Simulation summary

Q: What does HSE06 hybrid DFT give for ScTaO4 [I41/amd]?
A: The volume is 13.1 Å³ per atom.

Q: What does rVV10 give for AgO2F6 [P-1] (at 1 GPa)?
A: The volume is 12.4 Å³ per atom.

Task: estimate the DFT (PBEsol) result for Sr2ZnO2I2 [C2/m, monoclinic].
Answer: volume 24.0 Å³ per atom

Q: What does PET-OMAD-S (machine-learned potential) give for Ba2AuAs [R-3m, rhombohedral]?
A: The volume is 36.0 Å³ per atom.

Q: What does DFT-LDA give for Ga2AlPAs2 [Cm, monoclinic]?
A: The volume is 21.6 Å³ per atom.

Q: What does r2SCAN meta-GGA give for K2CdZrO4 [I-4, tetragonal]?
A: The volume is 18.6 Å³ per atom.

Q: What does r2SCAN meta-GGA give for niobium(V) oxide [C2/m, monoclinic] (+3% uniaxial strain parallel to [001])?
A: The volume is 17.7 Å³ per atom.
As measured, unstrained Nb2O5 (C2/m) has a volume of 14.64 Å³/atom (diffraction).

Q: What does r2SCAN+rVV10 give for ordered PbZnSe1.5Te0.5 [R3m, rhombohedral]?
A: The volume is 30.8 Å³ per atom.

Q: What does PET-OMAD-S (machine-learned potential) give for ordered Cd0.4Zn0.6S0.8Te0.2 [R3m, rhombohedral]?
A: The volume is 22.9 Å³ per atom.

Q: What does DFT-LDA give for ZrTiFeAl3 [R3m, rhombohedral]?
A: The volume is 15.1 Å³ per atom.

Task: estimate the r2SCAN+rVV10 result for CdPbSeTe [P3m1, trigonal] (at a pressure of 1.5 GPa).
Answer: volume 31.9 Å³ per atom

Task: estimate the PET-OMat-S (machine-learned potential) result for LaSc3O6 [R-3, rhombohedral].
Answer: volume 14.2 Å³ per atom